Simulation summary

Crystal & Symmetry & System & Functional & Remark & Result & measured \\
\hline
NbSn$_{2}$S$_{3}$Te$_{2}$Se & #8 & - & r2SCAN+D3(BJ) & - & density ρ 5.172 g/cm³; mean nearest-neighbor separation 2.600 Å; a-axis length 13.64 Å; lattice constant b 3.577 Å; c-axis lattice parameter 10.78 Å; interaxial angle β in the conventional cell 111.7 ° & - \\
Ag$_{2}$LiSbSe$_{4}$ & #121 & - & DFT-HSE06 & - & average volume per atom 27 Å3/atom & - \\
MnN & I4/mmm & -1% biaxial strain in the (001) plane & TM & - & average volume per atom 9 Å3/atom & - \\
Zr$_{3}$Ti$_{3}$C$_{2}$N$_{4}$ & #25 & - & DFT-r2SCAN & - & maximum first-shell bond length around nitrogen 2.302 Å & - \\
TaMoWReSe8 & Pmm2 & - & HSE06+D3(BJ) & - & average volume per atom 19 Å3/atom & - \\
Li$_{6}$UO$_{6}$ & #166 & - & DFT-r2SCAN & - & calculated E$_{gap}$ 2.4 eV & - \\
In$_{3}$AlAs$_{2}$Sb$_{2}$ & #115 & +1.2% uniaxial strain along [100] & MACE-MPA-0+D3(BJ) (machine-learned potential) & - & ΔE vs. the undeformed cell 0.730 meV atom⁻¹; applied uniaxial stress (σ > 0 for tension) 0.652 GPa & - \\
C14H10Cl4FeO2S7 & P-1 & at 4 GPa & r2SCAN+D3(BJ) & without LO-TO splitting & ω$_{max}$(Γ) 3240 1/cm & - \\
Ba$_{3}$SrTa$_{2}$O$_{9}$ & #176 & +1.6% biaxial strain in the (0001) plane & DFT-PBEsol & - & average volume per atom 16 Å3/atom & unstrained Ba3SrTa2O9 (P63/m): volume 16.35 Å³/atom (diffraction) \\
Ag$_{2}$GeS$_{3}$ & #9 & -1.5% biaxial strain in the (001) plane & DFT-PBEsol & - & a-axis length 6.601 Å; lattice constant b 11.92 Å; c-axis lattice parameter 6.751 Å; density ρ 5.010 g/cm³; mean nearest-neighbor separation 2.297 Å; minimum first-shell coordination distance d$_{min}$ of Ag 2.443 Å & unstrained Ag2GeS3 (orthorhombic, Cmc21): density 4.82 g/cm³ (experimental) \\
SrCaTiO4 & Cmcm & - & DFT-r2SCAN & - & density ρ 4.347 g/cm³; mean nearest-neighbor separation 2.070 Å; a-axis length 5.457 Å; lattice constant b 12.29 Å; c-axis lattice parameter 5.459 Å; mean Ti-site bond distance (CN = 6) 1.949 Å & - \\
CsCl-type RhIn & Pm-3m & -0.5% biaxial strain in the (110) plane & OFR2 & - & density of electronic states g(E) within roughly 0.2 eV on either side of the Fermi level 0.596 states/eV per atom; Fermi velocity averaged over the Fermi surface 3.823 10⁵ m/s; ΔE vs. the undeformed cell 1.493 meV atom⁻¹; average in-plane stress (tensile positive) -1.249 GPa & - \\